DFT results

GFN1-xTB (tight binding) predicts that In4P2AsSb [R3m] (remark: without LO-TO splitting) has a maximum zone-center phonon frequency (no LO-TO splitting) of 330 cm⁻¹.

When SrTiO3 (cubic perovskite, Pm-3m) is measured, the highest zone-centre phonon is 544 cm⁻¹ (single crystal, 300 K, infrared ellipsometry). rigid-ion Morse (force field) gives SrTiO3 [R3m] (remark: doubtful; without LO-TO splitting) a maximum zone-center phonon frequency (no LO-TO splitting) of 688 cm⁻¹.

PET-MAD-S 1.6 (machine-learned potential) gives lithium cesium chromate [F-43m] (+3% biaxial strain in the (111) plane, other dimensions held) (remark: without LO-TO splitting) a maximum zone-center phonon frequency (no LO-TO splitting) of 904 cm⁻¹.

SevenNet-0 (machine-learned potential) predicts that ordered TlCl0.5Br0.5 [P4/mmm] (remark: without LO-TO splitting) has a maximum zone-center phonon frequency (no LO-TO splitting) of 55 cm⁻¹.

Experiment gives unstrained C (diamond, Fd-3m) a highest zone-centre phonon of 1333 cm⁻¹ (single crystal, confocal micro-Raman). PBE gives carbon [Fd-3m] (+1.5% uniaxial strain along [001]) (remark: without LO-TO splitting) a maximum zone-center phonon frequency (no LO-TO splitting) of 1279 cm⁻¹.

PBEsol predicts that PbCdS2 [R-3m] (remark: without LO-TO splitting) has a maximum zone-center phonon frequency (no LO-TO splitting) of 251 cm⁻¹.

PET-OMAD-S+D3(BJ) (machine-learned potential) predicts that CaCdF4 [P4/mmm] (+0.8% biaxial strain in the (100) plane) (remark: without LO-TO splitting) has a maximum zone-center phonon frequency (no LO-TO splitting) of 387 cm⁻¹.

MACE-MPA-0 (machine-learned potential) predicts that BAlPSb [P3m1] (remark: without LO-TO splitting) has a maximum zone-center phonon frequency (no LO-TO splitting) of 549 cm⁻¹.

PBE predicts that CdPdAl2 [Fm-3m] (remark: without LO-TO splitting) has a maximum zone-center phonon frequency (no LO-TO splitting) of 193 cm⁻¹.

MACE-MPA-0+D3(BJ) (machine-learned potential) gives BaTiO2S [Pmm2] (remark: without LO-TO splitting) a maximum zone-center phonon frequency (no LO-TO splitting) of 705 cm⁻¹.

rVV10 predicts that Ge2ScInS5 [P3m1] (remark: without LO-TO splitting) has a maximum zone-center phonon frequency (no LO-TO splitting) of 325 cm⁻¹.

PBEsol predicts that rock salt scandium monobismuthide [Fm-3m] (remark: without LO-TO splitting) has a maximum zone-center phonon frequency (no LO-TO splitting) of 197 cm⁻¹.

r²SCAN gives ThPd2Si2 [I4/mmm] (+2.4% biaxial strain in the (001) plane, other dimensions held) (remark: without LO-TO splitting) a maximum zone-center phonon frequency (no LO-TO splitting) of 375 cm⁻¹.

PBEsol predicts that InAlPAs [Pmm2] (-4.5% biaxial strain in the (001) plane, other dimensions held) (remark: without LO-TO splitting) has a maximum zone-center phonon frequency (no LO-TO splitting) of 460 cm⁻¹.

PBEsol predicts that LiNaO [P4/nmm] (remark: without LO-TO splitting) has a maximum zone-center phonon frequency (no LO-TO splitting) of 589 cm⁻¹.

PBEsol predicts that PbSiC2 [R3m] (remark: without LO-TO splitting) has a maximum zone-center phonon frequency (no LO-TO splitting) of 809 cm⁻¹.